Computed values

* UO2Cl, sheet: r²SCAN maximum local spin moment 0.857 Bohr magnetons
* wolframite-type NiMoO4 in P2/c: TASK maximum local spin moment 1.667 Bohr magnetons; vs experiment: NiMoO4 (C2/m): ordered moment = 1.62 μB (for Ni, 1.5 K, neutron powder diffraction)